{"compound": "BaBe4Si3", "space_group": "P4/mmm", "method": "DFT (r2SCAN)", "crystal density [g/cm^3]": 3.20, "energy relative to competing phases [meV/atom]": 233, "E_coh per atom [eV/atom]": 3.84, "density of states at the Fermi energy [per eV per atom]": 0.33}
{"compound": "LiHf(CN2)N", "space_group": "R-3m, #166", "method": "DFT (r2SCAN)", "crystal density [g/cm^3]": 5.73, "energy relative to competing phases [meV/atom]": 2, "E_coh per atom [eV/atom]": 6.06}
{"compound": "Zr2Pb2C", "space_group": "P-3m1, #164", "method": "DFT (r2SCAN)", "crystal density [g/cm^3]": 8.92, "energy relative to competing phases [meV/atom]": 137, "E_coh per atom [eV/atom]": 5.43, "density of states at the Fermi energy [per eV per atom]": 0.77}
{"compound": "ThIr3B2", "space_group": "P6/mmm, #191", "system": "(11-21) face", "method": "r2SCAN+rVV10", "surface energy per unit area [J/m2]": 2.3}
{"compound": "Rh/Ru(0001) (ε = −1%, T = 200 °C, p = 10 Pa)", "method": "Our DFT code (PBE)", "lowest exchange energy E_ex with the second layer [eV]": 0.33, "activation energy for O + H [eV]": 1.13, "OH + H reaction barrier [eV]": 0.76, "common logarithm of the cleaning duration in seconds": -0.77}
{"compound": "AlRh7V8O32", "space_group": "C2/m, #12", "method": "DFT (r2SCAN)", "magnetic moment per atom [μB/atom]": 0.0}
{"compound": "GeH3[N(CH3)2] (T = 120 °C)", "method": "B3LYP-D3(BJ) energies with OrbMol vibrations in transition-state theory", "base-10 logarithm of the selectivity for oxide": 9.14}
{"compound": "Ce2MoN3", "space_group": "Immm, #71", "method": "r2SCAN+rVV10", "magnetic moment per atom [μB/atom]": 0.0}
{"compound": "MoGe2", "space_group": "Pnma", "system": "(101) surface", "method": "DFT (r2SCAN)", "WF [eV]": 4.5}
{"compound": "GaAs with 32% AlAs, doped with 10^17.4 cm⁻³ Be, grown at 700 °C with anion share 0.5", "method": "Our DFT code (r2SCAN)", "remark": "an upper limit", "log₁₀ of the charge carried by compensating defects in e per cm³": 12}
{"compound": "CeRh3", "space_group": "Pm-3m", "method": "DFT-PBE", "volume [Å^3/atom]": 17, "observed": "volume 16.28 Å³/atom (diffraction)"}
{"compound": "4H-SiC grown at T = 1600 °C with anion share 1 and doped with Al to 10^19.35 cm^-3", "method": "Our DFT code (r2SCAN)", "remark": "in holes, at the solubility limit", "base-10 logarithm of the doping limit per cm³": 19.51}
{"compound": "alpha-SnSe", "method": "r2SCAN+rVV10", "crystal density [g/cm^3]": 6.10, "energy relative to competing phases [meV/atom]": 5, "E_coh per atom [eV/atom]": 3.56, "observed": "density 6.179 g/cm³ (orthorhombic, 300 K), cohesive energy 619 kJ/mol, or 3.21 eV per atom (heats of formation)"}
{"compound": "Sc4Ru7Ge6", "space_group": "Im-3m, #229", "method": "DFT (r2SCAN)", "ΔH_f [eV/atom]": -0.7}
{"compound": "MgRh2Ge", "space_group": "I4/mmm, #139", "method": "DFT (r2SCAN)", "ΔH_f [eV/atom]": -0.6}
{"compound": "ScGa2", "space_group": "Imma, #74", "system": "(112) face", "method": "DFT-PBE", "WF [eV]": 4.0}
{"compound": "Ir6Sn5B2", "space_group": "P-62m, #189", "system": "H interstitial (H(i))", "method": "DFT (r2SCAN)", "H binding energy (one added atom) [eV]": -0.77, "ΔV_rel(H_i) [Å^3]": 7.0, "change in total magnetic moment of the cell on adding one H atom [μ_B]": 0.00}
{"compound": "MoAlSi", "space_group": "P3212", "method": "DFT (r2SCAN)", "crystal density [g/cm^3]": 5.90, "energy relative to competing phases [meV/atom]": 16, "E_coh per atom [eV/atom]": 5.03, "density of states at the Fermi energy [per eV per atom]": 0.54}
{"compound": "Ac3SbSe3", "space_group": "R3c, #161", "method": "r2SCAN+rVV10", "crystal density [g/cm^3]": 7.96, "energy relative to competing phases [meV/atom]": 0, "E_coh per atom [eV/atom]": 5.33}
{"compound": "Na2CaSb4O12", "space_group": "R-3", "method": "DFT (r2SCAN)", "surface energy weighted by Wulff facet area fractions [J/m2]": 0.65, "area fraction of the dominant facet family in the Wulff shape [%]": 53, "flatness of the equilibrium crystal shape": 3.54, "Wulff shape elongation": 1, "Wulff crystal sphericity": 0.73, "E_f of a 5 nm nanoparticle [eV/atom]": -1.832}
{"compound": "ZrTiAs", "space_group": "I4/mmm, #139", "method": "r2SCAN+rVV10", "ΔH_f [eV/atom]": -1.1}
{"compound": "calculated SiHBrI(CH3) structure", "method": "Quantum ESPRESSO (B86bPBE-XDM)", "crystal lattice energy [kJ/mol]": 56.0, "molar vol. [cm³/mol]": 87.4}
{"compound": "Bi2AuTe5", "space_group": "R-3m", "method": "r2SCAN+rVV10", "magnetic moment per atom [μB/atom]": 0.0}
{"compound": "V2CS2", "space_group": "P-3m1", "method": "r2SCAN+rVV10", "sliding energy barrier [meV/Å²]": 2.58}